First-principles data

- CuHgSBr (Pmma), selenium-on-bromine substitution (site 1 of 2), 12.5% Se doping: PBE unit-cell edge length a 9.966 Å, unit-cell edge length b 4.076 Å, lattice constant c 9.880 Å, average distance from the impurity site to the 2 nearest atoms 2.466 Å, ΔV/V (per-atom volumes) -0.151 %
- GaSc2InO6 (R3): PBEsol static dielectric constant ε0 17.4
- SnGeSe2 (Pmc21): PBE calculated min. direct gap 0.925 eV
- ordered W0.5Mo0.5Te2 (Pmma): LDA (VWN) (remark: doubtful) effective mass of electrons 0.47 mₑ
- TaFe3 (Fm-3m): PET-OMat-S (machine-learned potential) transverse acoustic velocity vT in polycrystalline form 2.494 km/s, θD from the mean sound velocity 354.6 K
- CsRb5O6 (Imm2): PBE+D3(BJ) formation energy from the elements -1.09 eV atom⁻¹
- ZrTi2N3 (I4/mmm), neutral zirconium vacancy, 30-atom supercell: r2SCAN average outward breathing displacement of the defect's nearest neighbours 0.081 Å, largest host-atom relaxation distance 0.143 Å
- ε-Cu3Sn (100) (Pmmn), t_film = 4.2 Å: LDA surface energy 1.20 J/m2
- Al3Ga3As4Sb2 (Cm), (010) surface, 12.5 Å film: r2SCAN valence band maximum below the vacuum level 4.91 eV
- Cs3SbAsI9 (P3m1), neutral H interstitial, 28-atom cell: LDA (remark: doubtful) net μ_spin per cell 0.334 μB, largest local magnetic moment (spin contribution) 0.064 μB
- SnSi3C4 (P3m1), neutral Sn vacancy, 32-atom cell, from the pure elements: PBE+D3(BJ) (remark: doubtful: it includes the strain energy of another functional's geometry) energy of formation 3.80 eV
- β-nickel hydride: PBE (remark: doubtful) electronic density of states near the Fermi level (within about 0.2 eV) 0.405 states/eV per atom
- Ti2NbVSi8 (C222): MACE-MPA-0 (machine-learned potential) mean atomic volume 13.9 Å³/atom
- 1T-HfSe2 (P-3m1): PBE+D3(BJ) Hill-averaged shear modulus GH 27.26 GPa, E_Hill 65.70 GPa, single-crystal elastic constant C11 121.8 GPa, single-crystal elastic constant C12 23.95 GPa, single-crystal elastic constant C13 8.99 GPa, single-crystal elastic constant C33 46.58 GPa
- ordered Mg0.2Zn0.8O (R3m), nitrogen-on-oxygen substitution (site 4 of 5), 20% N doping: PBEsol+D3(BJ) net μ_spin per cell 0.954 μB, largest local magnetic moment (spin contribution) 0.791 μB
- CoPtNi, thin (001)-oriented layer, thickness ≈ 13 Å, indexed as {0001} in the underlying hexagonal cell, Pd substituted for the outermost Pt: PBEsol work function φ 4.72 eV
- W2MoSi6 (C2/m): vdW-DF-cx electronic density of states near the Fermi level (within about 0.4 eV) 0.121 states/eV per atom
- WGeSi (C2/m), (001) surface, 12.1 Å film: PBEsol work function φ 4.91 eV
- Sc3P2 (P4/m), arsenic-on-phosphorus substitution (8-fold site), 6.25% As doping: PBE electronic density of states near the Fermi level (within about 0.4 eV) 0.844 states/eV per atom
- LiScS2 (11-20) (P-6m2), t_film = 8.7 Å: r2SCAN electron affinity χ 3.37 eV
- NiAs-type MgTe (P63/mmc), (10-10) surface, 10.9 Å film: PBE+D4 calculated band gap 1.39 eV; vs observed: bulk MgTe (F-43m): band gap 3.67 eV (2 K)
- delta-tungsten mononitride (P-6m2): LDA+SOC electronic density of states near the Fermi level (within about 0.2 eV) 0.523 states/eV per atom, mean Fermi speed 6.657 10⁵ m/s
- NbWS2Se2 (P-6m2), neutral tungsten vacancy, 24-atom supercell, referenced to the pure elements: PBE+D3(BJ) energy of formation 4.67 eV
- MgZnSiO4 (Imma): HSE06 calculated band gap 5.12 eV
- SnSiO4 (C2221), neutral Si vacancy, 24-atom cell: r2SCAN net μ_spin per cell 4 μB, largest local magnetic moment (spin contribution) 0.924 μB
- nickel orthotitanate (Fd-3m): PBE largest local magnetic moment (spin contribution) 1.539 μB
- AlBAs2 (11-20) (R3m), t_film = 9.3 Å: r2SCAN electron affinity χ 4.47 eV
- ordered In0.5Ga0.5P0.5As0.5 (11-20) (R3m), t_film = 8.3 Å: PBE+D3 electron affinity χ 3.93 eV
- HfTaN2 (P-6m2): PBE mean atomic volume 11.2 Å³/atom
- Th2Al (101) (I4/mcm), t_film = 4.5 Å: r2SCAN work function φ 3.20 eV
- D023 titanium trialuminide (100) (I4/mmm), t_film = 3.9 Å: PBE surface energy 1.73 J/m2
- beta-silicon carbide (110), H-terminated 13.9 Å slab: HSE06@PBE electron affinity χ 3.05 eV